First-principles data

* Ti2Si2O7 (C2/m), lattice parameters set to Sc2Si2O7 values: r2SCAN largest spin moment on one atom 0.746 μB
* potassium vanadium bromide K2VBr6 (Fm-3m), magnetic ordering: ferromagnetic: HSE06 largest spin moment on one atom 1.132 μB
* iron boride FeB (Pnma), 90-degree spiral spin configuration: LDA largest spin moment on one atom 0.153 μB; vs observed: FeB (Pnma): ordered moment 1.1 μB (for Fe, 4 K, magnetisation)
* vanadium manganese gallium oxide VMn2GaO6 (R3), biaxially strained by -1.6% in the (0001) plane: HSE06 largest spin moment on one atom 4.252 μB
* Pb4MnSe2Te3 (I4mm), biaxially strained by -1.2% in the (001) plane: HSE06 (remark: not the ground state) largest spin moment on one atom 4.662 μB, energy relative to the unstrained cell 3.410 meV/atom, mean in-plane stress, positive in tension -1.523 GPa
* MnSnF6 (P-1): HSE06 largest spin moment on one atom 4.479 μB
* BiMn2F9 (P-3m1): optB88-vdW largest spin moment on one atom 3.673 μB
* AmOBr (P4/nmm): MS-B86bl largest spin moment on one atom 6.074 μB
* Na3MoO4 (I-42m), on the lattice of Na3CrO4: HSE06 largest spin moment on one atom 0.685 μB
* tungsten molybdenum vanadium telluride W2MoVTe8 (P3m1): LDA (remark: doubtful: the smearing may have much effect on the result) largest spin moment on one atom 0.515 μB
* calcium manganese selenide Ca5MnSe6 (C2/m): PBEsol largest spin moment on one atom 4.230 μB
* Mo-Fe compound Mo3Fe (Pm-3n): HISS largest spin moment on one atom 3.219 μB, Poisson's ratio (Hill average) 0.321, longitudinal speed of sound in a polycrystal 6.357 km/s, transverse speed of sound in a polycrystal 3.262 km/s, elastic Debye temperature 443.9 K
* francium nickel fluoride Fr2NiF5 (P4/mmm), lattice parameters set to Fr2PdF5 values: OFR2 largest spin moment on one atom 0.857 μB
* Ba2UMnS6 (Fm-3m), +1.5% uniaxial strain along [110]: LDA+U largest spin moment on one atom 4.120 μB
* Mn2Cr3GaS8 (R-3m): HISS (remark: not the ground state) largest spin moment on one atom 4.499 μB
* CrBrI2 (Ama2): optPBE-vdW (remark: not the ground state) largest spin moment on one atom 2.991 μB